In2GaAl2As5 (I-4m2), on the lattice of In2GaAl2Sb5
functional: DFT (PBEsol)
bulk modulus B: 18 GPa

Li3NpO4 (Fmmm)
functional: SevenNet-l3i5 (machine-learned potential)
G_VRH: 46.81 GPa
VRH Young's modulus: 119.1 GPa
ν_VRH: 0.273
vL (polycrystal): 4.881 km/s
transverse sound velocity vt of the polycrystalline aggregate: 2.728 km/s
Debye characteristic temperature from elastic data: 411.3 K

Zn2HgTe3 (P1), uniaxial strain ε = +2.4% along [001]
functional: DFT (PBEsol)
remark: doubtful: the gap is so narrow that the bands may be crossed or inverted
calculated bandgap energy: 0.13 eV

Ag2MgC2O6 (R-3)
functional: DFT (PBEsol)
remark: doubtful
hole effective mass mh* harmonically averaged over directions: 4.455 m₀

perovskite-type ScRh3B
functional: r2SCAN meta-GGA
volume per atom: 13.7 Å3/atom
measured: volume = 13.56 Å³/atom (diffraction)

AlInSi2O6 (P312)
functional: HSE06+D3
calculated bandgap energy: 1.41 eV

Mn2CoSi3 (Cmmm), +4.5% strain along the [100] axis, no transverse cell relaxation
functional: DFT (PBEsol)
calculated bandgap energy: 0.00 eV

Sr2AuO2I (R-3m)
functional: r2SCAN meta-GGA
volume per atom: 25.0 Å3/atom

CrMoSi2C4 (P3m1)
functional: PET-OMat-S (machine-learned potential)
formation enthalpy: 0.16 eV/atom

HfZrSi2 (P4/mmm), +3% strain along the [100] axis, no transverse cell relaxation
functional: DFT (PBEsol)
remark: without LO-TO splitting
ω_max(Γ): 364 cm^-1

BaSnAs (P21/m)
functional: TM
remark: doubtful: it includes the strain energy of another functional's geometry
formation enthalpy: -0.71 eV/atom

MgLa2SiSe6 (R-3)
functional: DFT (PBEsol)
electron effective mass m*: 0.63 m₀

FeBr2 (C2/m), at the lattice parameters of MnBr2
functional: rVV10
total magnetic moment per atom: 0.00 μB per atom
measured: unstrained FeBr2 (P-3m1): saturation moment per atom = 1.416 μB (in a saturating field, 4.2 K, magnetization above the metamagnetic transition at 3.15 T)

Ir2Si (I4/mmm), on the lattice of Pt2Si
functional: LDA (VWN)
DOS near EF (about ±0.2 eV): 0.850 states/eV per atom
mean carrier speed at the Fermi energy: 6.354 10⁵ m/s

In2Al2NAs3 (P3m1)
functional: DFT (PBEsol)
DOS near EF (about ±0.2 eV): 0.083 states/eV per atom

Ga2AsSb (Aem2)
functional: r2SCAN meta-GGA
mass density: 5.440 g/cm3
average nearest-neighbor distance: 2.507 angstrom
a: 8.361 angstrom
length of lattice vector b: 8.352 angstrom
unit-cell parameter c: 11.75 angstrom